First-principles data

- Cu3Au-type PdCu₃, Li on the Cu site (Li_Cu), x_Li = 4.17%: PBEsol cell length a 3.654 Å, average distance from the dopant site to its 12 nearest neighbors 2.592 Å, lattice volume change on a per-atom basis 0.029 %
- Ni₅Sn (space group Cmmm): PBEsol shear sound speed (polycrystalline) 2.757 km/s, θD from elastic constants 405.5 K, spin polarisation in the vicinity of the Fermi level -10.78 %
- (110) PdAu₂Sn₂Sb₂ surface (space group C2/m), film 11.8 angstroms in thickness: r2SCAN+SOC computed Eg 0.00 eV
- WMoIrRh (space group Pmmm), neutral Ir vacancy, 32-atom cell, from the pure elements: r²SCAN formation enthalpy 4.06 eV
- MnPd₂Ga, slab model of the (100) surface, approximately 8 Å in thickness, {110}-oriented in the parent tetragonal frame, cadmium in place of the outermost gallium: r²SCAN (remark: doubtful) density of states N(E) averaged over approximately EF ± 0.2 eV 0.474 states/eV per atom, spin polarisation in the vicinity of the Fermi level -11.34 %
- Rb2TaF2Br4 (space group C2/m), (110) surface, 5.9 Å film: vdW-DF2 (remark: doubtful: it includes the strain energy of another functional's geometry) γ_surf 0.16 J/m^2
- Co₂PtNiCu₄ (space group P3m1): PBEsol shear sound speed (polycrystalline) 2.638 km/s, θD from elastic constants 387.9 K
- Ti₂Nb₂CN₃ (space group P4/mmm): PBEsol formation energy per atom -1.36 eV/atom
- (100) La₆AgGa surface (space group I4/mmm), film 10.6 angstroms in thickness: HSE06 density of states N(E) averaged over approximately EF ± 0.2 eV 0.847 states/eV per atom
- PdAuSb₂, slab model of the (101̄0) surface, approximately 15 Å thick, with Sn on the outermost Sb sites: PBEsol density of states N(E) averaged over approximately EF ± 0.2 eV 0.436 states/eV per atom
- wurtzite zinc telluride (space group P6₃mc), Be on the Zn site (Be_Zn), 1 out of 18: r²SCAN computed largest energy gap near the Fermi level 1.931 eV, computed energy gap between occupied and unoccupied states 1.931 eV [measured: ZnTe (P63mc): band gap = 2.3 eV (nanostructure, micro-photoluminescence of single nanowires at room temperature)]
- Mg2InCr3S8 (space group R-3m), Ni substituting for Cr, 1 in 6: r²SCAN (remark: not the ground state) total spin moment ms of the cell 16 μ_B, largest local magnetic moment (spin contribution) 2.924 μ_B
- W₈Mo (space group I4/mmm): HSEsol density of states N(E) averaged over approximately EF ± 0.4 eV 0.381 states/eV per atom
- BiSbTe₂Se, two-dimensional crystal: r²SCAN VBM depth below vacuum 5.50 eV
- ScCo₃B₂ (space group P6/mmm), Mg on the Sc site (Mg_Sc), 1 out of 6: r²SCAN density of states N(E) averaged over approximately EF ± 0.4 eV 0.556 states/eV per atom
- Ca₂NCl (calcium nitride chloride) (space group P6₃/mmc), neutral N vacancy defect (Vac_N), 32 atoms/cell: r²SCAN mean outward relaxation of the nearest neighbours around the defect 0.111 Å, displacement d_max of the most displaced host atom 0.111 Å